First-principles data

Task: estimate the r²SCAN result for a neutral missing N atom (V_N) in TiSiN2 (space group Pmma) (under nitrogen-rich conditions).
Answer: formation energy 1.88 eV

Task: estimate the r²SCAN result for TaIr7 (space group Fm-3m).
Answer: net magnetic moment 0.00 μB/atom

Task: estimate the r2SCAN+rVV10 result for the (10-10) 2H-barium nickelate surface (space group P6_3/mmc) (treated as non-magnetic).
Answer: surface energy 0.87 J/m2

Q: What does r²SCAN give for Hf4Zr15N20 (space group P-3m1)?
A: The density is 8.24 g/cm³, the energy above competing phases is 131 meV/atom, the cohesive energy is 7.11 eV/atom and the states at Fermi level is 0.26 per eV per atom.

Task: estimate the LDA result for TaMo2B2 (space group P4/mbm).
Answer: density 11.50 g/cm³, energy above competing phases 94 meV/atom and states at Fermi level 0.51 per eV per atom

Task: estimate the the study of adsorption in HSE06+D4 (starting from r2SCAN's structures) result for the (100) CdSiN2 surface (space group Pna2_1) (remark: at this coverage).
Answer: adsorption energy of H by HSE06+D4 -0.91 eV

Task: estimate the r2SCAN+rVV10 result for the (0001) PtSnS4 surface (space group P-3m1).
Answer: surface energy 0.16 J/m2

Task: estimate the r²SCAN result for Mo3In (space group Pm-3n).
Answer: formation energy 0.14 eV/atom

Q: What does r2SCAN+rVV10 give for molybdenum ditelluride (space group Pmn2_1)?
A: The formation energy is -0.29 eV/atom.
Experimentally, MoTe2 (P21/m) has a formation enthalpy of -84 kJ/mol (powder, 298.15 K, quoted from O'Hare and Hope).

Task: estimate the r2SCAN+rVV10 result for Be2Ge3As2Te (space group P-4m2).
Answer: net magnetic moment 0.00 μB/atom

Task: estimate the a fit to the RPA's screening (on r2SCAN's bands) result for brannerite-type zinc metavanadate (space group C2/m).
Answer: inverse range of the screening 1.41 Å⁻¹

Q: What does RPBE give for the (110) surface of MnFe2B (space group Pnma)?
A: The adsorption energy of whole N2 in RPBE is -0.57 eV.